First-principles data

[LAK] chalcopyrite CuTlSe₂: formation energy = -0.3 eV per atom; vs expt.: formation enthalpy = -97.22 kJ/mol (298 K, EMF with liquid electrolyte)
[MS2] CeTe₃ (Cmcm) (remark: in its own antiferromagnetic order): magnetic moment = 0.0 μB per atom
[HSEsol] scheelite-type WPbO₄: bulk modulus = 78 GPa; vs expt.: bulk modulus = 64 GPa (scheelite type, 298 K, K' fixed at 4)
[AM05] EuK₂GeSe₅ (P2₁/c) (remark: in its own antiferromagnetic order): magnetic moment = 0.0 μB per atom
[PBE0] alpha-NbO₂ (I4₁/a): lattice constant a = 13.716 Å, lattice constant c = 5.938 Å; vs expt.: a = 13.71, c = 5.985 Å (tetragonal, distorted rutile superstructure, X-ray diffraction)
[r2SCAN] Ta4AlC3 (P63/mmc): isotropic shear modulus = 159 GPa, isotropic Young's modulus = 393 GPa, isotropic Poisson's ratio = 0.236, elastic constant C11 = 462 GPa, elastic constant C12 = 159 GPa, elastic constant C13 = 152 GPa; vs expt.: shear modulus = 132 GPa, Young's modulus = 324 GPa, Poisson's ratio = 0.23 (β)
[vdW-DF-cx] TiBr4 (Pa-3): formation energy = -1.2 eV per atom; vs expt.: formation enthalpy = -616.5 kJ/mol, or -1.278 eV/atom (powder, 298.15 K, calorimetry of the direct reaction of titanium with bromine)
[OFR2] fluorite-type PrH₂: volume = 14 Å³ per atom; vs expt.: volume = 13.99 Å³/atom (diffraction)
[rVV10] Ti3GeC2 (P63/mmc): formation energy = -0.8 eV per atom
[LAK] inverse spinel Fe₂MgO₄ (Imma) (remark: in the model cell's axes, which needn't be the real crystal's): elastic constant C11 = 304 GPa, elastic constant C12 = 101 GPa, elastic constant C13 = 132 GPa, elastic constant C33 = 271 GPa, elastic constant C44 = 103 GPa, elastic constant C66 = 63.7 GPa
[r2SCAN] delafossite CuInO2 (R-3m): volume = 14 Å³ per atom; vs expt.: volume = 13.60 Å³/atom (diffraction)
[r2SCAN] InCl₃ (C2/m): formation energy = -1.4 eV per atom; vs expt.: formation enthalpy = -128.4 kcal/mol (298 K)
[optB88-vdW] α-BiB₃O₆: bulk modulus = 49 GPa; vs expt.: bulk modulus = 38 GPa (high-pressure powder XRD)
[optB88-vdW] hcp Re: elastic constant C33 = 654 GPa, elastic constant C44 = 151 GPa, elastic constant C66 = 168 GPa; vs expt.: C33 = 682.7 GPa (single crystal, 300 K), C44 = 160.54 GPa (hcp, single crystal, 298 K, adiabatic), C66 = 171.4 GPa (hexagonal, single crystal, 298 K)
[PBE+D3] ScNdO₃ (Pnma) (remark: 4f levels left out): computed band gap = 4.4 eV; vs expt.: ScNdO3 (Pnma): band gap = 5.52 eV (film, ellipsometry)
[PBEsol] Nb2CAs MAX phase (P63/mmc) (remark: the same as without the splitting, since it is a metal in PBEsol): highest phonon at Γ with LO-TO splitting = 627 cm⁻¹